thorite (thorium(IV) silicate); r2SCAN; volume 13.5 Å³/atom; vs measured: volume = 13.43 Å³/atom (diffraction)
trigonal Ge2W2Mo3N4Te6S2 in #143; HSE06; volume 21.8 Å³/atom
LiMgGa2AlTe4 in P21/c; r2SCAN+rVV10; volume 29.9 Å³/atom
rhombohedral SrCo(SO4)2 in #148; r2SCAN+U; volume 11.8 Å³/atom
monoclinic Ca2AlNbO6 in #14; HSE06; volume 11.0 Å³/atom
hexagonal Ir2Sn3 in #194; r2SCAN; volume 20.6 Å³/atom
rhombohedral Ti4Nb3C2N5 in #166; r2SCAN; volume 10.2 Å³/atom
cubic boron monoarsenide in #216; r2SCAN+rVV10; volume 13.6 Å³/atom; vs measured: volume = 13.63 Å³/atom (diffraction)
ReIrSi2 in P21; r2SCAN; volume 13.7 Å³/atom
cubic Be4B6O13 in #217; r2SCAN; volume 7.4 Å³/atom
Ag4Zn in Pnma; r2SCAN; volume 16.6 Å³/atom
orthorhombic Sr5As2O2 in #46; r2SCANh; volume 26.8 Å³/atom
tetragonal Y5Pd2Bi in #140; r2SCAN; volume 26.3 Å³/atom
cubic IrInAs in #216; r2SCAN; volume 19.7 Å³/atom
orthorhombic Ca5SnGeTe3 in #38; r2SCAN; volume 30.6 Å³/atom
monoclinic RuAsSe in #14; r2SCAN+rVV10; volume 17.5 Å³/atom